Computed values

Ta2Zr3C5 (P-6m2) was studied in DFT (PBEsol), where its ρ equals 9.331 g/cm3, its average nearest-neighbor distance ⟨d_NN⟩ equals 2.290 Å, its unit-cell edge length a equals 3.144 Å, its unit cell dimension c equals 14.46 Å and its average Zr-site bond length (6 nearest neighbors) equals 2.361 Å.
Li₂BiNbO₆ (R3, no. 146) was studied in DFT (PBE), where its ρ equals 5.998 g/cm3, its average nearest-neighbor distance ⟨d_NN⟩ equals 1.984 Å, its unit-cell edge length a equals 5.279 Å, its unit cell dimension c equals 14.17 Å and its average Bi-site bond length (6 nearest neighbors) equals 2.139 Å.
Within DFT (PBE), CdPtSe2 (P-3m1) is found to have a ρ of 7.474 g/cm3, an average nearest-neighbor distance ⟨d_NN⟩ of 2.813 Å, a unit-cell edge length a of 3.740 Å, a unit cell dimension c of 8.538 Å and an average Cd-site bond length (8 nearest neighbors) of 3.671 Å.
Within rVV10, Pb2SSe (Pmmn) (at 1.5 GPa) is found to have a ρ of 7.751 g/cm3, an average nearest-neighbor distance ⟨d_NN⟩ of 2.996 Å and a minimum Pb–neighbor distance d_min of 2.969 Å.
YScO₃ (P3m1, no. 156) was studied in DFT (PBEsol), where its ρ equals 4.989 g/cm3, its average nearest-neighbor distance ⟨d_NN⟩ equals 2.153 Å, its unit-cell edge length a equals 3.513 Å, its unit cell dimension c equals 5.662 Å and its average Y-site bond length (7 nearest neighbors) equals 2.318 Å. When YScO3 (perovskite, Pnma) is measured, the density is 4.931 g/cm³ (from unit-cell volume).
Within DFT (PBEsol), MgCdSSe (R3m, no. 160) is found to have a ρ of 5.165 g/cm3, an average nearest-neighbor distance ⟨d_NN⟩ of 2.677 Å, a unit-cell edge length a of 3.836 Å, a unit cell dimension c of 18.75 Å and an average Cd-site bond length (6 nearest neighbors) of 2.745 Å.
Within PBE+D3(BJ), TaW₂ReS₈ (P6̄m2, no. 187) is found to have a ρ of 7.763 g/cm3, an average nearest-neighbor distance ⟨d_NN⟩ of 2.417 Å, a unit-cell edge length a of 3.205 Å, a unit cell dimension c of 23.84 Å and an average Re-site bond length (6 nearest neighbors) of 2.386 Å.
Within DFT (PBEsol), ZrS₂ (Fm3̄m, no. 225) is found to have a ρ of 4.351 g/cm3, an average nearest-neighbor distance ⟨d_NN⟩ of 2.680 Å, a unit-cell edge length a of 6.190 Å and a minimum Zr–neighbor distance d_min of 2.680 Å. Measurements on ZrS2 (hexagonal, P-3m1) find a density of 3.82 g/cm³ (theoretical density).
LaIn₂BO₆ (R32, no. 155) was studied in DFT (PBE), where its ρ equals 5.996 g/cm3, its average nearest-neighbor distance ⟨d_NN⟩ equals 1.848 Å, its unit-cell edge length a equals 5.394 Å, its unit cell dimension c equals 15.67 Å and its average In-site bond length (3 nearest neighbors) equals 2.108 Å.
ZrTaC2 (R-3m) was studied in DFT (PBEsol), where its ρ equals 10.43 g/cm3, its average nearest-neighbor distance ⟨d_NN⟩ equals 2.259 Å, its unit-cell edge length a equals 3.216 Å, its unit cell dimension c equals 31.59 Å and its average Zr-site bond length (6 nearest neighbors) equals 2.315 Å.
HfTiVTe₆ (P3m1, no. 156) was studied in PBE+D3(BJ), where its ρ equals 7.516 g/cm3, its average nearest-neighbor distance ⟨d_NN⟩ equals 2.768 Å, its unit-cell edge length a equals 3.731 Å, its unit cell dimension c equals 19.11 Å and its average Ti-site bond length (6 nearest neighbors) equals 2.753 Å.
Within DFT (PBE), Pb₂HfZrO₆ (P4/mmm, no. 123) is found to have a ρ of 8.914 g/cm3, an average nearest-neighbor distance ⟨d_NN⟩ of 2.259 Å, a unit-cell edge length a of 4.173 Å, a unit cell dimension c of 8.346 Å and an average Zr-site bond length (6 nearest neighbors) of 2.087 Å.
Within DFT (LDA), MnAu (Pm3̄m, no. 221) is found to have a ρ of 14.17 g/cm3, an average nearest-neighbor distance ⟨d_NN⟩ of 2.677 Å, a unit-cell edge length a of 3.091 Å and an average Au-site bond length (8 nearest neighbors) of 2.677 Å. Measurements on it find a = 3.255 Å (β, CsCl type).
CrMnTe₂ (P3̄m1, no. 164) was studied in DFT (PBEsol), where its ρ equals 7.220 g/cm3, its average nearest-neighbor distance ⟨d_NN⟩ equals 2.756 Å, its unit-cell edge length a equals 4.077 Å, its unit cell dimension c equals 5.786 Å and its minimum Cr–neighbor distance d_min equals 2.749 Å.
Bi2ScAlO6 (P4/mmm) was studied in DFT (PBE), where its ρ equals 8.000 g/cm3, its average nearest-neighbor distance ⟨d_NN⟩ equals 2.079 Å, its unit-cell edge length a equals 5.526 Å, its unit cell dimension c equals 3.983 Å and its average Sc-site bond length (6 nearest neighbors) equals 2.031 Å.
FeCoPd2 (Fm-3m) was studied in DFT (PBEsol), where its ρ equals 10.35 g/cm3, its average nearest-neighbor distance ⟨d_NN⟩ equals 2.575 Å, its unit-cell edge length a equals 5.946 Å and its average Pd-site bond length (8 nearest neighbors) equals 2.575 Å.
Within DFT (PBEsol), double perovskite LiSr₂ReO₆ (Fm3̄m, no. 225) is found to have a ρ of 6.496 g/cm3, an average nearest-neighbor distance ⟨d_NN⟩ of 2.063 Å, a unit-cell edge length a of 7.802 Å and an average Sr-site bond length (12 nearest neighbors) of 2.759 Å.
Within DFT (r2SCAN), BaSrHfNbO₆ (F4̄3m, no. 216) is found to have a ρ of 7.124 g/cm3, an average nearest-neighbor distance ⟨d_NN⟩ of 2.208 Å, a unit-cell edge length a of 8.204 Å and an average Nb-site bond length (6 nearest neighbors) of 2.030 Å.
Within DFT (PBE), PbSi₅N₈ (Pm, no. 6) is found to have a ρ of 4.680 g/cm3, an average nearest-neighbor distance ⟨d_NN⟩ of 1.773 Å, a unit-cell edge length a of 7.737 Å, a unit cell dimension b of 3.017 Å, a unit cell dimension c of 7.931 Å and an angle between the a and c axes of the conventional cell of 118.2 degrees.
BaSr₂Nb₃O₉ (P4/mmm, no. 123) was studied in DFT (PBEsol), where its ρ equals 6.174 g/cm3, its average nearest-neighbor distance ⟨d_NN⟩ equals 2.178 Å, its unit-cell edge length a equals 4.040 Å, its unit cell dimension c equals 12.12 Å and its average Nb-site bond length (6 nearest neighbors) equals 2.020 Å.
NbP (Fm3̄m, no. 225) was studied in DFT (PBE), where its ρ equals 6.312 g/cm3, its average nearest-neighbor distance ⟨d_NN⟩ equals 2.535 Å, its unit-cell edge length a equals 5.070 Å and its average P-site bond length (6 nearest neighbors) equals 2.535 Å. In the lab, NbP (I41md) shows a density of 6.504 g/cm³ (X-ray).
Mg₆LuHf (P6̄m2, no. 187) was studied in DFT (PBEsol), where its ρ equals 4.645 g/cm3, its average nearest-neighbor distance ⟨d_NN⟩ equals 3.125 Å, its unit-cell edge length a equals 6.377 Å, its unit cell dimension c equals 5.069 Å and its average Hf-site bond length (12 nearest neighbors) equals 3.150 Å.
Within DFT (PBEsol), tetragonal GeO₂ is found to have a ρ of 6.106 g/cm3, an average nearest-neighbor distance ⟨d_NN⟩ of 1.890 Å, a unit-cell edge length a of 4.435 Å, a unit cell dimension c of 2.893 Å and a minimum Ge–neighbor distance d_min of 1.890 Å. Experiment gives it a density of 6.229 g/cm³ (tetragonal) and a = 4.396 Å (298 K, X-ray powder diffraction).
ordered MoS₁.₅Se₀.₅ (P3m1, no. 156) was studied in rev-vdW-DF2, where its ρ equals 5.581 g/cm3, its average nearest-neighbor distance ⟨d_NN⟩ equals 2.447 Å, its unit-cell edge length a equals 3.209 Å, its unit cell dimension c equals 12.24 Å and its average Mo-site bond length (6 nearest neighbors) equals 2.460 Å.